First-principles data

1. Rb2Te2 (space group P-62m): r2SCAN shear modulus 6 GPa, Young's modulus 16 GPa
2. CoMn3Si4 (space group R3): r2SCAN net moment 0.78 μB per atom
3. AlGa2N3 (space group Imm2): HSE06 calculated least direct gap 3.79 eV [measured: AlGa2N3 (alloy, P63mc): band gap = 4.09 eV (film, photoluminescence peak)]
4. Zn3MgO4 (space group Cm): Boltzmann equation in r2SCAN share of the lattice thermal conductivity that is tunnelling between modes at 300 K by the Boltzmann equation in r2SCAN 0.63 %, ratio of the best direction's lattice thermal conductivity to the worst's at 300 K by the Boltzmann equation in r2SCAN 1.21, lattice thermal conductivity in its worst direction at 300 K by the Boltzmann equation in r2SCAN 26.45 W/(m K), mean width of the phonons, as a share of their frequency, at 300 K by the Boltzmann equation in r2SCAN 0.92 %, mean lattice thermal conductivity in r2SCAN at 300 K 28.4 W/(m K)
5. GeSb3Te6 (space group R3): rev-vdW-DF2 density 5.88 g/cm³, energy above competing phases 140 meV/atom, states at Fermi level 0.60 per eV per atom
6. BeCu2SiTe4 (space group I-4): r2SCAN bulk modulus 59 GPa
7. PdAl4Si (space group R-3m): r2SCAN density 3.84 g/cm³, energy above competing phases 28 meV/atom, cohesive energy 4.16 eV/atom, states at Fermi level 0.30 per eV per atom
8. defect chalcopyrite Al2HgS4: r2SCAN+rVV10 volume 22.3 Å³ per atom [measured: volume = 22.07 Å³/atom (diffraction)]
9. GaScO3 (space group P63cm): Boltzmann equation in r2SCAN share of the lattice thermal conductivity that is tunnelling between modes at 300 K by the Boltzmann equation in r2SCAN 6.24 %, ratio of the best direction's lattice thermal conductivity to the worst's at 300 K by the Boltzmann equation in r2SCAN 1.04, lattice thermal conductivity in r2SCAN at 300 K in the worst direction 12.8 W/(m K), mean width of the phonons, as a share of their frequency, at 300 K by the Boltzmann equation in r2SCAN 1.74 %, mean lattice thermal conductivity at 300 K by the Boltzmann equation in r2SCAN 13.03 W/(m K)
10. Cs2Se3 (space group Cmc21): r2SCAN+rVV10 shear modulus 8 GPa, Young's modulus 19 GPa
11. NiZr3As2 (space group Pnma): r2SCAN density 7.43 g/cm³, energy above competing phases 19 meV/atom, cohesive energy 5.62 eV/atom, states at Fermi level 0.53 per eV per atom
12. platinum digermanide (PtGe2) (space group Fm-3m): r2SCAN calculated band gap 0.00 eV [measured: PtGe2 (Pnnm): band gap = 0 eV (metallic, no gap)]
13. (331) zinc-blende copper(I) chloride surface: r2SCAN (remark: perhaps lowered by a distortion) surface energy 0.13 J/m²
14. ZnSiAsP (space group Cc): r2SCAN+rVV10 density 4.15 g/cm³, energy above competing phases 3 meV/atom, cohesive energy 3.60 eV/atom
15. CuRh2Te4 (space group Fd-3m): r2SCAN bulk modulus 82 GPa
16. MnCo8 (space group I4/mmm): r2SCAN density 8.71 g/cm³, energy above competing phases 44 meV/atom, cohesive energy 4.57 eV/atom, states at Fermi level 0.59 per eV per atom